[HSE06] Zn4Cd3S4Se3 in R3m, neutral Zn-on-Cd antisite defect (ZnCd) (site 2 of 3), cell size N_atoms = 42: calculated widest gap near the Fermi level = 1.932 eV, calculated gap between filled and empty levels = 1.932 eV
[r2SCAN0] francium lithium tungsten oxide (FrLiWO4) in I-4, Ni-on-Li substitution (NiLi), on 1 of 4 sublattice sites: calculated widest gap near the Fermi level = 3.015 eV, calculated gap between filled and empty levels = 3.015 eV, net spin moment of the cell = 1 μB, largest spin moment on one atom = 0.982 μB
[HSE12s] tin sulfide (SnS2) in Fd-3m, Te-on-S substitution (TeS), on 1 of 32 sublattice sites: calculated widest gap near the Fermi level = 1.713 eV, calculated gap between filled and empty levels = 1.713 eV [observed: undoped SnS2 (2H polytype, hexagonal layered, P-3m1): band gap = 2.25 eV (single crystal, 300 K, FTIR optical absorption)]
[HSE06] ScSiSe3, freestanding sheet: calculated widest gap near the Fermi level = 2.192 eV, calculated gap between filled and empty levels = 2.192 eV